compound; space group; system; theory; remark; result; experimental value
NbTa2HfC4; Cmmm, No. 65; -3% [100] uniaxial strain; DFT-PBE; -; "DOS near EF (about ±0.2 eV) 0.317 states/eV per atom; E(ε) − E(0) 16.08 meV atom⁻¹; axial stress under uniaxial loading (tensile positive) -15.48 GPa"; -
CrC; P-6m2; on the lattice of WC; DFT-r2SCAN; -; "DOS near EF (about ±0.2 eV) 0.435 states/eV per atom; average vF 3.537 10⁵ m/s; spin polarization near EF -15.09 %; maximum site-projected spin moment 1.937 Bohr magnetons"; -
Ca2SeTe; R-3m, No. 166; -3% equibiaxial strain in (10-10); HSE06@PBE; -; theoretical Eg 2.30 eV; -
TaTe2; Pa-3, No. 205; -; DFT-PBEsol; -; DOS near EF (about ±0.4 eV) 1.189 states/eV per atom; -
NbZrHfN3; I4mm, No. 107; +3% equibiaxial strain in (001); DFT-r2SCAN; -; "DOS near EF (about ±0.2 eV) 0.373 states/eV per atom; E(ε) − E(0) 39.70 meV atom⁻¹; mean biaxial stress (tension positive) 17.45 GPa"; -
zinc-blende GaAs; F-43m, No. 216; -; HSE06@PBE; -; theoretical Eg 1.26 eV; band gap = 1.42 eV (300 K, bulk)
TiAgTl2F6; Fm-3m, No. 225; -; DFT-PBEsol; -; "DOS near EF (about ±0.2 eV) 0.745 states/eV per atom; Hill shear modulus 4.26 GPa; E_Hill 12.28 GPa; elastic modulus C11 55.30 GPa; elastic modulus C12 26.40 GPa; elastic modulus C44 1.26 GPa"; -
TaNb3N4; C2; +1.5% shear strain between [100] and [001]; rVV10; doubtful: the k-points may have missed a band edge, or a crossing of bands; electron band mass 0.52 m0; -
BaSrTi2O6; Pm; +2.4% biaxial strain in the (001) plane; CHGNet 0.3.0 (machine-learned potential); -; "E(ε) − E(0) 4.478 meV atom⁻¹; mean biaxial stress (tension positive) 3.128 GPa"; -
InGa2AlO6; R3; -; DFT-PBEsol; without LO-TO splitting; highest Γ-point phonon frequency 662 1/cm; -
LaYMn2O6; P-3m1; -; SevenNet-l3i5 (machine-learned potential); -; V/N 13.8 Å³ per atom; -
Ba3Bi2O6; I4/mmm; on the lattice of Ba3In2O6; DFT-r2SCAN; -; theoretical Eg 0.80 eV; -
AlScO3; R3c, No. 161; at p = 6 GPa; DFT-PBEsol; -; theoretical Eg 4.72 eV; -
Hg3Zn3SSe5; P3m1; -; PET-OMAD-S (machine-learned potential); without LO-TO splitting; highest Γ-point phonon frequency 308 1/cm; -
PbSrAsI; Pmm2, No. 25; at p = 2 GPa; DFT-PBEsol; doubtful: the gap is so narrow that the bands may be crossed or inverted; theoretical Eg 0.14 eV; -
MoAg; Cmmm; -0.8% biaxial strain in the (100) plane; DFT-r2SCAN; -; "unit-cell parameter a 3.421 Å; unit-cell parameter b 4.037 Å; lattice constant c 4.675 Å; density ρ 10.48 g/cm3; ⟨dNN⟩ 2.646 Å; shortest Mo–X distance (X in the first shell) 2.646 Å"; -
TiMnO3; R3c, No. 161; under biaxial strain of +3% in the (0001) plane, other dimensions fixed; DFT-r2SCAN; doubtful; electron band mass 2.32 m0; -
Mo2AlKO8; P-3m1, No. 164; -; DFT-PBE; -; theoretical Eg 3.97 eV; -
wurtzite GaN; P63mc; -1% uniaxial strain along [11-20]; HSE06@PBE; -; theoretical Eg (direct) 2.905 eV; unstrained GaN (P63mc): band gap = 3.39 eV (bulk)
CSi3; R3m, No. 160; under biaxial strain of +2.4% in the (0001) plane, other dimensions fixed; DFT-PBE; -; theoretical Eg 0.00 eV; -
cubic TiPbO3; -; relaxed from Pmmm; vdW-DF-C09; -; θD^el 512.6 K; TiPbO3 (P4mm): Debye temperature = 337 K (polycrystal, calorimetric, specific heat)
TaSr2ScO6; Pmm2, No. 25; -; DFT-PBEsol; -; V/N 13.2 Å³ per atom; -
rutile HfO2; P42/mnm; -3% uniaxial strain along [100]; DFT-PBEsol; -; "lattice constant c 3.209 Å; density ρ 9.522 g/cm3; ⟨dNN⟩ 2.068 Å; shortest O–X distance (X in the first shell) 2.068 Å; longest O bond length in the first coordination shell 2.076 Å; mean ε_trans 1.123 %"; unstrained HfO2 (tetragonal, P42/nmc): density = 10 g/cm³ (high-temperature form)
Zr4C3N; R-3m, No. 166; -; DFT-PBEsol; -; formation energy -1.22 eV atom⁻¹; -